{"formula": "BeSiS3", "sg": "Cmc21, orthorhombic", "xc": "HSE06+D3", "volume [Å³ per atom]": 17.3}
{"formula": "Cs5NiO2(O2)2", "sg": "P-1", "xc": "r²SCAN+U", "volume [Å³ per atom]": 25.0}
{"formula": "Zr3Te2I6", "sg": "P-3m1, trigonal", "xc": "r²SCAN+rVV10", "volume [Å³ per atom]": 34.6}
{"formula": "IrScTe", "sg": "F-43m, cubic", "xc": "HSE", "volume [Å³ per atom]": 20.6}
{"formula": "Li2SiAs2", "sg": "Fdd2, orthorhombic", "xc": "r²SCAN", "volume [Å³ per atom]": 19.4}
{"formula": "Sr4Mg3Zn5N8", "sg": "P3m1", "xc": "r²SCANh", "volume [Å³ per atom]": 13.6}
{"formula": "G-phase Ni16Ti6Ge7", "xc": "r²SCAN", "volume [Å³ per atom]": 12.4}
{"formula": "Al4GaSb5", "sg": "Imm2, orthorhombic", "xc": "r²SCAN+rVV10", "volume [Å³ per atom]": 29.0}
{"formula": "Ga3Co8Mn4Si", "sg": "R-3m, rhombohedral", "xc": "r²SCAN", "volume [Å³ per atom]": 11.3}
{"formula": "WSb2O6", "sg": "Cmce", "case": "no spin", "xc": "r²SCAN", "volume [Å³ per atom]": 14.3, "measured": "WSb2O6 (P-1): volume 14.04 Å³/atom (295 K, diffraction)"}
{"formula": "CdTi3N", "sg": "Pm-3m, cubic", "xc": "r²SCAN", "volume [Å³ per atom]": 14.5}
{"formula": "Sn2Bi4Pb5Te11Se2", "sg": "P-1, triclinic", "xc": "r²SCAN", "volume [Å³ per atom]": 35.6}